DFT (PBEsol) gives BeSeO₄ (space group I4̄) (in the unit cell of BeSO₄) a lowest Γ-point phonon frequency excluding acoustic modes (imaginary reported as negative) of 190.7 cm-1.

DFT (PBEsol) gives ZrOs₂ (space group P6₃/mmc) (+2.4% biaxial strain parallel to (0001)) a mean atomic volume of 16.9 Å³/atom. In the lab, unstrained ZrOs2 (P63/mmc) shows a volume of 16.57 Å³/atom (diffraction).

PBE0 predicts that theta-Al₂O₃ (space group C2/m) has a calculated E_gap of 7.02 eV. As measured, it has a band gap of 7.4 eV (θ).

PBE+D3(BJ) gives 1T-TiSe₂ (space group P3̄m1) (-2.4% biaxial strain parallel to (0001)) a mean atomic volume of 19.8 Å³/atom. As measured, unstrained TiSe2 (P-3m1) has a volume of 21.80 Å³/atom (diffraction).